Computed values

Q: What does rev-vdW-DF2 give for InBNP (P-6m2)?
A: The formation energy is 2.05 eV/atom.

Q: What does vdW-DF-cx give for hexagonal CuSe?
A: The formation energy is 0.03 eV/atom.
Experimentally, it has a formation enthalpy of -39.6 kJ/mol (at 298 K, by calorimetry).

Task: estimate the LDA result for Ge4SSe2Te (#8) (remark: doubtful: it includes the strain energy of another functional's geometry).
Answer: formation energy -0.18 eV/atom

Task: estimate the AM05 result for Nb2TiWS8 (#8) (remark: doubtful: it includes the strain energy of another functional's geometry).
Answer: formation energy -0.71 eV/atom

Q: What does GGA-PBEsol give for ZnHfO3 (Cm) (remark: doubtful: it includes the strain energy of another functional's geometry)?
A: The formation energy is -2.59 eV/atom.

Q: What does GGA-PBE give for HfZrGe2O8 (#35)?
A: The formation energy is -2.43 eV/atom.

Q: What does r²SCAN give for B4N3P (P3m1)?
A: The formation energy is -0.65 eV/atom.

Task: estimate the r2SCAN+rVV10 result for Si3C2Ge (#8) (remark: doubtful: it includes the strain energy of another functional's geometry).
Answer: formation energy 0.16 eV/atom

Q: What does LAK give for YbNb2O6 (P4/mmm) (remark: doubtful: it includes the strain energy of another functional's geometry)?
A: The formation energy is -3.08 eV/atom.

Q: What does PET-MAD-S 1.6 (machine-learned potential) give for AlCl3 (#63)?
A: The formation energy is -1.63 eV/atom.
As measured, AlCl3 (C2/m) has a formation enthalpy of -694 kJ/mol (298 K).

Task: estimate the GGA-PBEsol result for TiO2 (P42/nmc).
Answer: formation energy -3.02 eV/atom
In experiments on TiO2 (phase not stated), the formation enthalpy is -944.7 kJ/mol (298 K).

Q: What does PET-OMAD-S (machine-learned potential) give for Al5PSb4 (#160)?
A: The formation energy is -0.16 eV/atom.

Q: What does PET-OMat-S (machine-learned potential) give for CoRu (P4/nmm)?
A: The formation energy is 0.16 eV/atom.

Q: What does MS2 give for PdNiGeSi (#6) (remark: doubtful: it includes the strain energy of another functional's geometry)?
A: The formation energy is -0.42 eV/atom.

Task: estimate the GGA-PBE result for TiReSe4 (P-6m2) (remark: doubtful: it includes the strain energy of another functional's geometry).
Answer: formation energy -0.55 eV/atom

Q: What does GGA-PBE give for Al2AsN (#115)?
A: The formation energy is -0.57 eV/atom.

Q: What does PET-MAD-S 1.6 (machine-learned potential) give for Nb2W3 (#139)?
A: The formation energy is -0.02 eV/atom.

Q: What does PET-OMAD-S (machine-learned potential) give for Lu2Sc2InGa2N7 (#44)?
A: The formation energy is -1.04 eV/atom.

Q: What does GGA-PBE give for Ni3Sn2Bi2 (Cm)?
A: The formation energy is -0.08 eV/atom.

Q: What does GGA-PBEsol give for Fe3NiB4 (#6)?
A: The formation energy is -0.43 eV/atom.

Task: estimate the GGA-PBE result for VMn2AlO6 (#146) (remark: not the ground state).
Answer: formation energy -2.09 eV/atom

Q: What does PET-OMat-S (machine-learned potential) give for AgNiPCl (#160)?
A: The formation energy is -0.24 eV/atom.

Q: What does GGA-PBEsol give for HgInSnO4 (#26)?
A: The formation energy is -1.20 eV/atom.

Task: estimate the GGA-PBEsol result for In4PAs2Sb (Cm).
Answer: formation energy -0.14 eV/atom

Q: What does PET-OMat-S+D3(BJ) (machine-learned potential) give for TlGaSeTe (#187)?
A: The formation energy is -0.24 eV/atom.

Task: estimate the GGA-PBEsol result for Li2BiNbSe6 (#83).
Answer: formation energy -0.43 eV/atom

Task: estimate the GGA-PBE result for BiCrO3 (#155) (remark: doubtful: it includes the strain energy of another functional's geometry).
Answer: formation energy -1.32 eV/atom

Task: estimate the LDA result for Ti4InAlP2 (#187) (remark: doubtful: it includes the strain energy of another functional's geometry).
Answer: formation energy -0.77 eV/atom

Q: What does r²SCAN give for LiCu2 (#164)?
A: The formation energy is 0.02 eV/atom.

Task: estimate the GGA-PBEsol result for NiRu (#166).
Answer: formation energy 0.17 eV/atom

Q: What does r²SCAN give for Al2NP (#164) (remark: doubtful)?
A: The formation energy is -0.33 eV/atom.

Q: What does PBE+D3(BJ) give for Zr2S3Te (P3m1)?
A: The formation energy is -1.48 eV/atom.